Calculated properties

formula & symmetry & case & functional & remark & result & lab value \\
\hline
Hf$_3$O$_8$V & C2/m & neutral O monovacancy (site 3 of 3), pure-element reservoirs, 36-atom supercell & r2SCAN+rVV10 & doubtful: it includes the strain energy of another functional's geometry & defect formation energy 4.95 eV & - \\
Ag$_4$CuMg$_5$ & P4/mmm & neutral Ag monovacancy (8-fold site), pure-element reservoirs, 40-atom supercell & DFT (LDA) & doubtful: it includes the strain energy of another functional's geometry & defect formation energy 1.17 eV & - \\
Cr$_2$V & Cmcm & - & DFT (r2SCAN) & - & density of states within about 0.2 eV of the Fermi energy 0.512 states/eV per atom & - \\
Br$_2$HK & I4/mcm & (1 0 0) surface, t$_{film}$ = 10.9 Å & HISS+SOC & - & electron affinity χ 1.71 eV & - \\
NSiTi$_2$ & P6$_3$/mmc & neutral antisite N on the Si sublattice, simulation box of 32 atoms & hybrid DFT (HSE06) & - & density of states within about 0.4 eV of the Fermi energy 0.330 states/eV per atom & - \\
As$_3$Ra & C2/m & - & DFT (r2SCAN) & - & density of states within about 0.4 eV of the Fermi energy 0.091 states/eV per atom & - \\
Mo$_5$Nb$_6$Pt & Immm & (0 0 1) surface, t$_{film}$ = 20.3 Å & hybrid DFT (HSE06) & - & electron work function 4.63 eV & - \\
GaAl2N3 & C2/m & neutral N vacancy (site 1 of 4), 48-atom cell & PBE0 & - & calculated width of the largest electronic gap close to E$_F$ 2.486 eV; calculated E$_{gap}$ (HOMO-LUMO) 1.242 eV; total spin magnetic moment of the cell 1 μ_B; maximum local spin moment 0.124 μ_B & GaAl2N3 (alloy, P63mc): band gap = 4.87 eV (film, optical transmittance and reflectance) \\
Ag2SbTe2Se & Cmc21 & - & OFR2 & - & density of states within about 0.4 eV of the Fermi energy 0.613 states/eV per atom & - \\
Ni6GeTe2 & I4mm & - & DFT-PBEsol & - & elastic modulus C$_{33}$ 188.5 GPa; elastic modulus C$_{44}$ 66.21 GPa; Poisson's ratio from the Hill-averaged bulk and shear moduli 0.325; longitudinal acoustic velocity (polycrystalline average) 4.814 km s⁻¹; polycrystalline transverse sound velocity 2.451 km s⁻¹; elastic Debye temperature θ$_D$ 338.8 K & - \\
Mo$_2$Ta$_2$W$_3$ & R$\bar{3}$m & - & EAM (force field) & without LO-TO splitting & maximum zone-center phonon frequency (no LO-TO splitting) 231 cm-1 & - \\
AsCuO$_2$ & P$\bar{1}$ & free-standing 2D crystal, 1L nanosheet & r2SCAN+D3(BJ) & - & calculated lowest direct bandgap 2.364 eV & - \\